Calculated properties

Calculations on BaGa2GeSe6 in No. 1 with r2SCAN+rVV10 yield an elastic stiffness constant C44 of 19.0 GPa, an elastic stiffness constant C55 of 9.4 GPa, an elastic stiffness constant C66 of 16.6 GPa, an elastic stiffness constant C14 of 4.9 GPa, an elastic stiffness constant C15 of -1.7 GPa and an elastic stiffness constant C16 of 6.0 GPa. Calculations on DyP5 in No. 11 with r²SCAN yield an elastic stiffness constant C46 of -6.0 GPa. With r²SCAN, we obtain for Ir7Zn5B3 in Pmma an elastic stiffness constant C11 of 367 GPa, an elastic stiffness constant C12 of 154 GPa, an elastic stiffness constant C13 of 187 GPa, an elastic stiffness constant C22 of 464 GPa, an elastic stiffness constant C23 of 151 GPa and an elastic stiffness constant C33 of 363 GPa. Calculations on Mg4Rh7Sb6 in No. 229 with r²SCAN yield an elastic stiffness constant C11 of 226 GPa, an elastic stiffness constant C12 of 81.5 GPa and an elastic stiffness constant C44 of 63.4 GPa. With r²SCAN, we obtain for Dy2ReC2 in Pnma an elastic stiffness constant C44 of 55.1 GPa, an elastic stiffness constant C55 of 94.2 GPa and an elastic stiffness constant C66 of 70.7 GPa. With r2SCAN+rVV10, we obtain for sudovikovite (PtSe2) an elastic stiffness constant C11 of 181 GPa, an elastic stiffness constant C12 of 57.6 GPa, an elastic stiffness constant C13 of 30.6 GPa, an elastic stiffness constant C33 of 22.7 GPa, an elastic stiffness constant C44 of 26.2 GPa and an elastic stiffness constant C14 of -17.1 GPa. Measurements on PtSe2 (layered, P-3m1) find a C33 of 31.8 GPa (film, low-frequency Raman and coherent phonon spectroscopy). With r²SCAN, we obtain for Sm-123 (Ba2SmCu3O7) an elastic stiffness constant C44 of 60.3 GPa, an elastic stiffness constant C55 of 48.5 GPa and an elastic stiffness constant C66 of 91.6 GPa. Calculations on Sr2Ir3O8 in No. 12 with r²SCAN yield an elastic stiffness constant C44 of 43.9 GPa, an elastic stiffness constant C55 of 51.0 GPa, an elastic stiffness constant C66 of 17.5 GPa, an elastic stiffness constant C15 of -7.8 GPa, an elastic stiffness constant C25 of -6.1 GPa and an elastic stiffness constant C35 of -13.8 GPa.